Compound, Symmetry, Case, experimental value, Theory, Calculated direct band gap [eV]
cubic lead fluoride PbF2, Fm-3m, -, band gap = 5.0 eV (cubic), HSE06@PBE, 5.893
Cd2HgS2Se, Cm, "(010) surface, 8.3 Å film", -, HSE06@PBE, 2.047
trigonal tin silicide SnSi5(11-20) slab, P3m1, "8.0 Å film, hydrogen-capped", -, HSE06@PBE, 1.796
monoclinic SbBr3, C2/m, -, -, HSE06, 2.847
monoclinic Sn3GeO4, P2_1, -, -, PBE0@PBE, 2.879
rhombohedral magnesium zinc selenide MgZnSe2(11-20) slab, R3m, 4.1 Å film, -, HSE06@PBE, 3.682
monoclinic Th2SeS5, Pm, "two-dimensional crystal, 1 layer", -, HSEsol, 2.930
thortveitite (Sc2Si2O7), C2/m, "(110) surface, 15.2 Å film", -, HSE06, 6.184
tetragonal rutile SnO2(001) slab, -, 6.4 Å film, SnO2 (P42/mnm): band gap = 3.5 eV (n-type electrode), PBE0@PBE, 3.157
hexagonal CdS(11-20) slab, -, 8.2 Å film, bulk CdS (P63mc): band gap = 2.58 eV (at 1.3 K), HSE06@PBE, 2.802
monoclinic BiSbTe3, P2/m, "two-dimensional crystal, 2 layers", -, HSE06@PBE, 0.731
scandium aluminum nitride ScAlN2, -, "slab model of the (11-20) surface, about 9 Å thick ({110} on the underlying cubic axes)", -, HSE06, 2.507